DFT-PBEsol run on Zn2Si2P3Sb in C2 finished: CBM effective mass = 0.27 m0
PET-MAD-S 1.6 (machine-learned potential) run on Ge1 Rh4 Ti1 Zn2 in P4/mmm, tetragonal, +2% biaxial (001) strain at constant perpendicular cell length finished: E(ε) − E(0) = 13.02 meV per atom, avg. in-plane stress (+ = tension) = 7.367 GPa
DFT-HSE06 run on Au1 In4 La12 Pd1 in P6̄2m, hexagonal, -2.25% biaxial (0001) strain at constant perpendicular cell length finished: calculated band gap E_g = 0.00 eV
DFT (LDA) run on Ca2 Co1 Ni3 P4 in P4̄m2, tetragonal (remark: doubtful: the smearing may have much effect on the result) finished: total magnetic moment per atom = 0.00 μB per atom
DFT-PBEsol run on Ag2 Sc3 Si4 in C2/m, monoclinic, same cell size and shape as Sc₃Cu₂Si₄ finished: DOS within ~0.2 eV of E_F = 0.315 states/eV per atom
MS1 run on Mn1 Ni5 Rh1 Ta1 in Pmmm, orthorhombic finished: total magnetic moment per atom = 0.71 μB per atom
MACE-MPA-0 (machine-learned potential) run on Bi3 In1 Se6 in R3̄m, rhombohedral, R3̄m ordering, 0% unlike pairs (remark: doubtful: it includes the strain energy of another functional's geometry) finished: energy per atom referenced to the R3m atomic arrangement = 3.648 meV per atom
PBEsol+SOC run on Ta8N in P42/mnm finished: DOS within ~0.4 eV of E_F = 0.821 states/eV per atom
vdW-DF-cx run on Ir3NiSi2 in Fmmm finished: DOS within ~0.4 eV of E_F = 0.661 states/eV per atom
PET-OMAD-S (machine-learned potential) run on In2HfC in P63/mmc (remark: doubtful: it relaxed to a cell whose proportions differ from the given one's by over 8%) finished: modulus of rigidity (Hill average) = 46.01 GPa, Hill-averaged Young's modulus = 119.5 GPa, elastic stiffness coefficient c11 = 152.9 GPa, elastic stiffness coefficient c12 = 70.58 GPa, elastic stiffness coefficient c13 = 66.55 GPa, elastic stiffness coefficient c33 = 178.8 GPa
DFT-r2SCAN run on Cr1 F4 Sr1 in I4/mcm, tetragonal, nonmagnetic calculation finished: a-axis lattice constant = 5.650 Å, lattice constant c = 10.87 Å, density = 4.126 g/cm3, average nearest-neighbor distance = 2.046 Å; vs expt.: Cr1 F4 Sr1 (I-4c2): density 4.07 g/cm³ (X-ray density, X-ray diffraction); Cr1 F4 Sr1 (I4/mcm): a = 5.673, c = 10.92 Å (diffraction)
EAM (force field) run on Al4 Cu5 in I4/mmm, tetragonal finished: incompressibility = 168 GPa
DFT-PBEsol run on O6 Ra1 Se1 Ti1 in P312, trigonal, external pressure of 6 GPa finished: average volume per atom = 13.8 Å³ per atom
DFT-PBEsol run on Co1 Pd5 in Cmmm, orthorhombic, 120° spiral magnetic order finished: average nearest-neighbor distance = 2.668 Å
SevenNet-0 (machine-learned potential) run on Co5 Cu1 Ru1 in I4mm, tetragonal finished: modulus of rigidity (Hill average) = 47.70 GPa, Hill-averaged Young's modulus = 130.3 GPa, elastic stiffness coefficient c11 = 259.4 GPa, elastic stiffness coefficient c12 = 98.32 GPa, elastic stiffness coefficient c13 = 137.2 GPa, elastic stiffness coefficient c33 = 192.0 GPa
DFT-PBEsol run on Cd2 Mg2 S3 Se1 in R3m, rhombohedral finished: formation energy from the elements = -0.97 eV per atom
MACE-MPA-0 (machine-learned potential) run on In3 Mg1 Sr2 in Cm, monoclinic (remark: without LO-TO splitting) finished: ω_max(Γ) = 204 cm-1
DFT-r2SCAN run on Al3 As2 In1 P2 in P3m1, trigonal, -1% uniaxial deformation along [112̄0] finished: CBM effective mass = 0.38 m0
revTPSS run on Al1 Cu2 Ga1 O4 in P3̄m1, trigonal, (0001) biaxial strain, ε = -0.8% finished: average volume per atom = 10.4 Å³ per atom
DFT-r2SCAN run on Li1 O4 Sc1 Zn2 in Aem2, orthorhombic finished: formation energy from the elements = -2.36 eV per atom
TASK run on C₃₀H₁₀F₆N₂O₄S₂ in P2₁/c, monoclinic finished: calculated direct band gap = 1.064 eV
DFT-PBEsol run on Cs2 Pd1 S2 in Immm, orthorhombic finished: formation energy from the elements = -0.94 eV per atom
N12 run on Ba2 Ge1 O6 Zr1 in P4/mmm, tetragonal, P4/mmm ordering, 67% unlike pairs finished: energy per atom referenced to the Fm3̄m atomic arrangement = 28.21 meV per atom
DFT-PBEsol run on As2 La2 Mn1 S2 Zn1 in P4̄m2, tetragonal, (100) biaxial strain, ε = +1% finished: maximum spin magnetic moment on a single atom = 3.662 μB, E(ε) − E(0) = 0.825 meV per atom, avg. in-plane stress (+ = tension) = 0.718 GPa